Computed values

## ordered Zn0.5Hg0.5Te (P-4m2), biaxially strained by +0.5% in the (001) plane
LDA results
E(ε) − E(0): 0.235 meV/atom
half-trace of the in-plane stress tensor (compression negative): 0.250 GPa

## Ti4S5Se3 (P3m1), P3m1 order with 15% unlike pairs
PBE+D3(BJ) results
heat of formation: -1.17 eV atom⁻¹

## K3S2O (P3), biaxially strained by -1.6% in the (0001) plane
SevenNet-l3i5 (machine-learned potential) results
atomic volume: 26.6 Å³ per atom

## ordered Ga0.375Al0.625N (Pm)
HSE06 results
calculated minimum direct band gap: 4.558 eV

## NbRu (Cmmm)
PBEsol results
atomic volume: 15.4 Å³ per atom
measured: NbRu (P4/mmm): volume 15.21 Å³/atom (diffraction)

## SrPbTi2O6 (P4/mmm)
HSE03 results
calculated electronic band gap: 2.96 eV
measured: Pb0.5Sr0.5TiO3 (alloy): optical gap 3.55 eV (film)

## BaSrZr2O6 (P4/mmm), at 6 GPa
LDA results
change in cell volume: -3.137 %

## TaNi2 (I4/mmm)
PBE results
atomic volume: 13.3 Å³ per atom
measured: volume 13.11 Å³/atom (diffraction)

## Nb2W2S5TeSe2 (Pm), shear strain of +3.38% between the [010] and [100] directions
LDA results
average DOS within approximately ±0.4 eV of the Fermi level: 0.346 states/eV per atom

## GaAlP2 (P-4m2), at 1.5 GPa
MACE-MPA-0 (machine-learned potential) results
lowest optical phonon frequency at Γ (imaginary shown as negative): 114.6 cm^-1

## Fe2CoNiB2 (Fmm2), +2.25% biaxial strain in the (001) plane, other dimensions held
LDA results
remark: doubtful
magnetization M: 0.71 μB/atom

## K5NaSe3 (P-62m), under 3 GPa
HSE06@PBE results
calculated minimum direct band gap: 1.990 eV

## LaCu3Pt2 (P6/mmm), -1.6% uniaxial strain along [1-100]
PBEsol results
average DOS within approximately ±0.2 eV of the Fermi level: 0.270 states/eV per atom
E(ε) − E(0): 2.089 meV/atom
uniaxial stress (tension positive): -2.498 GPa

## In2Te3 (Imm2)
HSEsol results
calculated electronic band gap: 0.72 eV
measured: In2Te3 (F-43m): band gap 1.2 eV

## ZrTiS6, sheet, +1.5% biaxial strain in its plane
PBEsol results
calculated minimum direct band gap: 0.600 eV

## AgCu2AuSn2 (I4mm)
LDA results
average DOS within approximately ±0.2 eV of the Fermi level: 0.314 states/eV per atom